Calculated properties

[PET-MAD-S 1.6 (machine-learned potential)] RuIn3 (100) [Pnma], 3.6 Å film: surface energy = 0.88 J/m2
[HSE06] BaRhPd2Ga4 (11-20) [R-3m], 4.2 Å film: density of states within about 0.2 eV of the Fermi energy = 0.501 states/eV per atom
[PET-OMat-S (machine-learned potential)] CoPtNi3Al3 (110) [P4mm], 6.0 Å film: surface energy = 1.76 J/m2
[MACE-MPA-0 (machine-learned potential)] RhAg3Zn4 [P4/mmm], neutral Zn on the Rh site (Zn_Rh), 32-atom cell, from the pure elements: E_form = 0.79 eV
[r²SCAN] YWC2 (110) [Pnma], 7.2 Å film: surface energy = 2.45 J/m2
[LDA] TiNi2CuAl2 [Amm2], neutral Cu on the Ti site (Cu_Ti), 24-atom cell, from the pure elements (remark: doubtful: it includes the strain energy of another functional's geometry): E_form = 0.46 eV
[r²SCAN+rVV10] NbCoP [P31m], neutral P monovacancy (V_P) (9-fold site), 27-atom cell, from the pure elements: E_form = 2.55 eV
[PBEsol] Bi2AsS [R-3m] (remark: without LO-TO splitting): highest Γ-point phonon frequency = 174 cm-1
[PBEsol] AgCu6 (11-20) [R-3], 3.4 Å film: calculated electronic band gap = 0.00 eV
[r²SCAN] CuAu-ordered CuInS2 [P-4m2], Hg substituting for In, 1 in 8: cell parameter a = 3.929 Å, unit-cell edge length c = 5.503 Å, mean dopant–neighbour distance over the 4 closest atoms = 2.548 Å, atomic volume change ΔΩ/Ω_0 = 0.100 %
[HSE06] La2NiCuO6 [R-3], (11-20) surface, 10.9 Å film: density of states within about 0.2 eV of the Fermi energy = 0.181 states/eV per atom
[LDA] KCuS [P63/mmc], neutral S on the Cu site (S_Cu), 24-atom cell, from the pure elements (remark: doubtful: it includes the strain energy of another functional's geometry): E_form = 0.38 eV
[MS1] Sc2Bi2Sb2Te9, sheet: IP = 5.19 eV
[HSE06] AgZnGaTe3 (010) [Cm], 10.8 Å film: calculated smallest direct gap = 2.065 eV
[HSE06] BaAu3Tl3 [Pmmn]: mean atomic volume = 26.4 Å³ per atom
[SG4] BaAu2GaGe [Cmme]: density of states within about 0.4 eV of the Fermi energy = 0.504 states/eV per atom
[HSE06] Cu2GeS3 (copper germanium sulphide) [Cmc21], (110) surface plane, 11.1 Å film: average distance from each atom to its closest neighbor = 2.216 Å, slab thickness d between the centres of the outermost atoms = 9.749 Å, separation of the closest pair of atoms = 2.134 Å
[HSE06] Rh2Pd [P-3m1], (0001) surface, 6.6 Å film: density of states within about 0.2 eV of the Fermi energy = 1.291 states/eV per atom
[r²SCAN+SOC] Mg3YRhNi7 [Cm], Ca dopant on a Mg site (Ca_Mg) (next to 1 Mg, 9 Ni, 3 Rh and 3 Y), 1 in 9 (remark: doubtful: it includes the strain energy of another functional's geometry): substitution energy = 0.11 eV
[r²SCAN] CrPt5 (101) [P4/mmm], 10.6 Å film: average distance from each atom to its closest neighbor = 2.642 Å, slab thickness d between the centres of the outermost atoms = 9.695 Å, separation of the closest pair of atoms = 2.581 Å
[HSE06] TaTi2O6 (11-20) [P-31m], 5.0 Å film: net spin moment = 0.11 μ_B/atom
[PBEsol] Rh4Al (110) [I4/m], 16.9 Å film: work function = 4.85 eV
[r²SCAN] stishovite (silicon(IV) oxide), (110) surface plane, 8.9 Å film: calculated electronic band gap = 4.45 eV [experimental value: bulk SiO2 (P42/mnm): optical gap = 8.75 eV (single crystal, 290 K, optical absorption threshold)]
[r²SCAN] RuRh2Pd [P4/mmm]: cell parameter a = 2.696 Å, unit-cell edge length c = 7.679 Å, density = 12.29 g/cm^3, average distance from each atom to its closest neighbor = 2.654 Å, separation of the closest pair of atoms = 2.640 Å
[LDA] TaMo3Se6Te2 [P-6m2], In dopant on a Mo site (In_Mo) (site 1 of 2), 1 in 12 (remark: doubtful: the cells may differ in a second way, such as a distortion that only some of them made, so their differences needn't come from the stated change): density of states within about 0.4 eV of the Fermi energy = 0.430 states/eV per atom
[PBEsol] Ti2AlO5 [Cmcm]: bulk modulus B_0 = 190 GPa
[PBEsol] Zr2TiPdNi3P4 [Pm]: mean atomic volume = 14.4 Å³ per atom
[PBEsol] LaPtGe2 (001) [Cmcm], 11.0 Å film: calculated electronic band gap = 0.00 eV
[SOGGA] ScHfZr6 [Amm2], neutral Sc monovacancy (V_Sc), 32-atom cell: density of states within about 0.4 eV of the Fermi energy = 1.118 states/eV per atom
[PBEsol] PtPd5Ag4 [P4/mmm]: density of states within about 0.4 eV of the Fermi energy = 0.860 states/eV per atom
[r²SCAN] TaW2CN2 [P3m1]: cell parameter a = 2.918 Å, unit-cell edge length c = 8.586 Å
[HSE06] VRuGa [I4mm], Mo dopant on a vanadium site (Mo_V), 1 in 9: substitution energy = 0.81 eV